Computed values

compound & space group & system & functional & remark & result & measured \\
\hline
Co$_{2}$Rh & P$\bar{3}$m1, trigonal & - & WC & - & magnetic moment 1.1 μB per atom & - \\
AlGaLu$_{2}$O$_{6}$ & R3, rhombohedral & - & MACE-MPA-0 (machine-learned potential) & - & elastic constant C44 73.57 GPa; Poisson's ratio (Hill average) 0.310; longitudinal speed of sound in a polycrystal 6.063 km/s; transverse speed of sound in a polycrystal 3.181 km/s; elastic Debye temperature 469.7 K & - \\
O$_{6}$Si$_{2}$Sn & C222, orthorhombic & under an applied pressure of 2.5 GPa & SCAN & - & volume 16 Å³ per atom & - \\
Ge$_{3}$NbSi$_{3}$W$_{2}$ & I4mm, tetragonal & - & PET-OMat-S (machine-learned potential) & - & shear modulus (Hill average) 131.0 GPa; Young's modulus (Hill average) 313.8 GPa; elastic constant C11 290.8 GPa; elastic constant C12 130.0 GPa; elastic constant C13 81.59 GPa; elastic constant C33 391.4 GPa & - \\
CMgSeZr & P3m1, trigonal & - & PET-OMAD-S+D3(BJ) (machine-learned potential) & - & lowest optical phonon at the zone centre (negative if imaginary) 83.40 cm⁻¹ & - \\
NbSnS4 & - & sheet, +1.5% uniaxial strain in its plane, at right angles to a shortest lattice vector, other dimensions held & LDA & - & work function 5.9 eV & - \\
C$_{2}$SiTi & P3m1, trigonal & with the lattice vectors of HfSiC$_{2}$ & LDA & - & hole mass (harmonic mean over directions) 0.661 m_e & - \\
Ba$_{2}$O$_{6}$SnZr & P4/mmm, tetragonal & biaxial ε$_{∥}$ = +1.5%, (100) plane & PBEsol & - & volume 15 Å³ per atom & - \\
S$_{2}$Ti & P$\bar{3}$m1, trigonal & - & GFN1-xTB (tight binding) & doubtful: it relaxed to a cell whose proportions differ from the given one's by over 8% & volume 17 Å³ per atom & volume = 18.96 Å³/atom (diffraction) \\
FeCo2 & I4/mmm & - & CHGNet 0.3.0 (machine-learned potential) & doubtful: it relaxed to a cell whose proportions differ from the given one's by over 8% & lowest optical phonon at the zone centre (negative if imaginary) 126.9 cm⁻¹ & - \\
Ga$_{5}$InP$_{6}$ & Cm, monoclinic & - & PBEsol & - & mean distance from the P site to its 4 nearest neighbours 2.387 Å & - \\
FeSe & Fm$\bar{3}$m, cubic & - & HSEsol & not the ground state & magnetic moment 2.0 μB per atom & - \\
ordered Ge$_{0.25}$Si$_{0.75}$C & P3m1, trigonal & - & CHGNet 0.3.0 (machine-learned potential) & - & volume 11 Å³ per atom & - \\
Heusler Ga$_{2}$IrLi & - & - & PBE & - & volume 14 Å³ per atom & volume = 13.53 Å³/atom (diffraction) \\
ordered NiGe$_{0.25}$Si$_{0.75}$ & R3, rhombohedral & - & SevenNet-l3i5 (machine-learned potential) & - & bulk modulus 164 GPa & - \\
NbSSe & P3m1, trigonal & - & PBE+D3(BJ) & doubtful & density of states within about 0.4 eV of the Fermi level 0.709 states/eV per atom & - \\